DFT results

We ran MACE-MPA-0 (machine-learned potential) on CSiO4 in P-6m2 and found that its frequency of the lowest Γ-point optical mode (negative values denote imaginary frequencies) is -292.2 cm-1.

We ran PBE+U on EuInGa₂ in #141 and found that its largest single-site spin moment (m_max) is 6.750 μB.

We ran DFT-PBE on SnGeC₁₄ in #115 (pressure: 8 GPa) and found that its volumetric change is -2.593 %.

When CoNiSi₄ in #12 is calculated with DFT-PBE, the cell parameter a is 12.64 angstrom, the b is 3.811 angstrom, the lattice parameter c is 6.609 angstrom, the density is 4.872 g cm⁻³, the mean NN distance is 2.318 angstrom and the lattice angle β of the conventional cell is 100.1 degrees.

We ran PBEsol+U on sulvanite-type copper vanadium telluride and found that its volume is 25.0 Å3/atom.

We ran DFT-PBE on InGa5N6 in Cm and found that its electron effective mass m* is 0.12 m_e.

When anti-K2NiF4-type Sr₄Sb₂O is calculated with DFT-PBEsol, the cell parameter a is 4.938 angstrom, the lattice parameter c is 17.11 angstrom, the density is 4.854 g cm⁻³, the mean NN distance is 2.828 angstrom, the shortest center-to-vertex distance in the O coordination polyhedron is 2.469 angstrom and the longest O bond length in the first coordination shell is 2.469 angstrom.

When Pb2SSe in Pmmn (on the lattice of Sn2SSe) is calculated with MACE-MPA-0 (machine-learned potential) (remark: without LO-TO splitting), the ω_max(Γ) is 209 cm-1.

When KLuS2 in R-3m (-1.5% biaxial strain in the (10-10) plane) is calculated with DFT-r2SCAN, the volume is 24.2 Å3/atom. Experiment gives unstrained KLuS2 (R-3m) a volume of 24.61 Å³/atom (301 K, diffraction).

When Sn3Bi2 in P-3m1 (on the lattice of Pb3Bi2) is calculated with DFT-PBEsol (remark: without LO-TO splitting), the ω_max(Γ) is 97 cm-1.

When CaNiOS in #47 is calculated with revPBE, the DOS within ~0.2 eV of E_F is 0.544 states/eV per atom, the mean Fermi speed is 3.623 10⁵ m/s, the DOS spin polarization near E_F is -60.11 % and the largest single-site spin moment (m_max) is 0.693 μB.

We ran PET-MAD-S 1.6 (machine-learned potential) on Ti₉Nb in #187 and found that its volume is 17.6 Å3/atom.

We ran DFT-PBE on Ga₃Al in #123 and found that its volume is 18.2 Å3/atom.

When NaNbN₂ in #166 is calculated with PET-MAD-S 1.6 (machine-learned potential), the volume is 11.9 Å3/atom.

We ran DFT-r2SCAN on B2 MgAg in #221 and found that its calculated band gap E_g is 0.00 eV. When it is measured, the band gap is 0 eV (metallic, no gap).

When Sn9Ge3O16 in C222 is calculated with DFT-PBEsol, the formation energy per atom is -1.50 eV per atom.

We ran DFT-PBEsol on stannic oxide in #227 and found that its density is 2.915 g cm⁻³, its mean NN distance is 1.910 angstrom, its cell parameter a is 8.823 angstrom and its ⟨d⟩ from the Sn site to its 4 NNs is 1.910 angstrom. Experiment gives SnO2 (cassiterite, P42/mnm) a density of 6.99 g/cm³ (gem-quality mineral).

We ran PET-OMAD-S (machine-learned potential) on Cd₃STe₂ in #8 (-1.2% (001) biaxial strain) and found that its strain energy E_s is 1.969 meV per atom and its mean biaxial stress (tension positive) is -0.844 GPa.

We ran DFT (LDA) on C14 ZrMn₂ and found that its volume is 13.4 Å3/atom.

When a two-dimensional crystal of WMo₃SSe₇ (in-plane ε_xx = ε_yy = -1%) is calculated with GFN1-xTB (tight binding), the harmonic mean of the directional hole effective masses is 1.076 m_e, the strain energy E_s is 2.079 meV per atom and the mean in-plane 2D stress (positive = tensile) is -1.063 N/m.

When NaAg₂BN₂ in #139 is calculated with DFT (LDA), the DOS within ~0.2 eV of E_F is 0.174 states/eV per atom.

When Zr₂AgNi in #123 is calculated with PET-OMat-S (machine-learned potential), the elastic stiffness c44 is 39.69 GPa, the Poisson's ratio from the Hill-averaged bulk and shear moduli is 0.406, the isotropic aggregate V_P is 4.188 km s⁻¹, the S-wave velocity of the polycrystalline material is 1.668 km s⁻¹ and the θ_D^el is 213.9 K.

We ran rVV10 on CrNbS₄ in #187 (+2.4% (0001) biaxial strain) (remark: doubtful) and found that its cell parameter a is 3.319 angstrom, its lattice parameter c is 12.00 angstrom, its density is 3.962 g cm⁻³, its mean NN distance is 2.438 angstrom, its shortest center-to-vertex distance in the S coordination polyhedron is 2.384 angstrom and its longest S bond length in the first coordination shell is 2.492 angstrom.

We ran DFT-PBE on HfZrO4 in P21/c (remark: doubtful: it includes the strain energy of another functional's geometry) and found that its formation energy per atom is -3.59 eV per atom.

When LiBiHf₂O₆ in #123 is calculated with DFT-r2SCAN (remark: doubtful), the harmonic mean of the directional hole effective masses is 1.690 m_e.

We ran DFT-PBEsol on MnCoNi₂ in #47 (-3% [100] uniaxial strain, lateral dimensions fixed) and found that its DOS within ~0.4 eV of E_F is 1.295 states/eV per atom, its largest single-site spin moment (m_max) is 2.684 μB, its strain energy E_s is 12.25 meV per atom and its uniaxial stress (+ tensile, − compressive) is -12.60 GPa.

When W₃Mo₅N₈ in #156 (+1% (0001) biaxial strain) is calculated with DFT-PBE, the cell parameter a is 5.803 angstrom, the lattice parameter c is 5.659 angstrom, the density is 11.50 g cm⁻³, the mean NN distance is 2.165 angstrom, the shortest center-to-vertex distance in the N coordination polyhedron is 2.150 angstrom and the longest N bond length in the first coordination shell is 2.259 angstrom.

When Ge3SiO8 in Cmmm is calculated with PW91 (remark: doubtful: it includes the strain energy of another functional's geometry), the energy difference ΔE with respect to the Immm ordered configuration is -2.900 meV per atom.

When a two-dimensional crystal of FeBi₂Se₄ (in-plane ε_xx = ε_yy = +1.5%) is calculated with DFT (LDA), the magnetic moment per atom is 0.56 μB/atom.

When rock-salt ScN in Fm-3m is calculated with DFT (LDA), the formation energy per atom is -2.32 eV per atom. Experiment gives it a formation enthalpy of -68 kcal/mol (298 K).

When wurtzite indium(III) antimonide is calculated with DFT-PBEsol, the frequency of the lowest Γ-point optical mode (negative values denote imaginary frequencies) is 27.86 cm-1.

We ran DFT (LDA) on V2TaNbO8 in C2/m (-3% biaxial strain in the (100) plane) and found that its volume is 10.3 Å3/atom.